Simulation summary

Al<sub>3</sub>IrMo [I4mm] by r2SCAN meta-GGA -> volume 14.5 Å³ per atom
VPd<sub>2</sub>LaO<sub>6</sub> [Pnma] by r2SCAN meta-GGA -> volume 14.3 Å³ per atom
Sn<sub>2</sub>Cr<sub>2</sub>S<sub>5</sub> [Pc] by r²SCAN+rVV10 -> volume 20.5 Å³ per atom
AlMn<sub>3</sub>As<sub>3</sub> [C222<sub>1</sub>] by r²SCAN+rVV10 -> volume 21.1 Å³ per atom
Pd<sub>6</sub>Ni<sub>3</sub>Sb [C2/m] by r2SCAN meta-GGA -> volume 14.2 Å³ per atom
NiCoMn<sub>3</sub>B<sub>5</sub> [Cmcm] by r2SCAN meta-GGA -> volume 8.2 Å³ per atom
NaBaBO3 [C2/m] by r2SCAN meta-GGA -> volume 13.5 Å³ per atom [measured: volume = 13.51 Å³/atom (diffraction)]
AlTiTaN4 [Pmc21] by r2SCAN meta-GGA -> volume 9.7 Å³ per atom
Ag2CuO(SeO3) [P21/m] by r²SCAN+rVV10 -> volume 13.4 Å³ per atom
BeSr<sub>2</sub>Ba<sub>2</sub>O<sub>5</sub> [C2/m] by r2SCAN meta-GGA -> volume 16.4 Å³ per atom
Cr<sub>2</sub>Ge [I4/mcm] by r2SCAN meta-GGA -> volume 15.3 Å³ per atom
Mo2MnGa [Fm-3m] by DFT (PBEsol) -> volume 13.9 Å³ per atom
MnMgLa<sub>2</sub>O<sub>6</sub> [R-3] by r²SCAN+U -> volume 11.7 Å³ per atom
Mo<sub>4</sub>Si [Pccm] by r2SCAN meta-GGA -> volume 14.8 Å³ per atom
CoGe<sub>7</sub> [R-3m] by r2SCAN meta-GGA -> volume 19.5 Å³ per atom
Co<sub>2</sub>GeS<sub>4</sub> [I-4] by r2SCAN meta-GGA -> volume 19.8 Å³ per atom
La15Ge9O [P63mc] by r2SCAN meta-GGA -> volume 29.2 Å³ per atom
Sn<sub>2</sub>Cu<sub>3</sub>O<sub>5</sub> [P1] by HSE06+D3 -> volume 13.2 Å³ per atom
Zn<sub>5</sub>N<sub>3</sub> [C2/m] by r2SCAN meta-GGA -> volume 12.9 Å³ per atom
GaNaH<sub>4</sub> [Cmcm] by r2SCAN meta-GGA -> volume 13.0 Å³ per atom [measured: volume = 13.32 Å³/atom (diffraction)]
ZrCaAs [I4/mmm] by r2SCAN meta-GGA -> volume 23.2 Å³ per atom
Co<sub>2</sub>BPSe<sub>6</sub> [R3] by r²SCAN+rVV10 -> volume 18.9 Å³ per atom
ZrC<sub>2</sub>N<sub>4</sub> [Pbcn] by r²SCAN+rVV10 -> volume 9.5 Å³ per atom
SnHfCo<sub>2</sub>O<sub>6</sub> [I4<sub>1</sub>22] by r²SCAN+U+rVV10 -> volume 11.7 Å³ per atom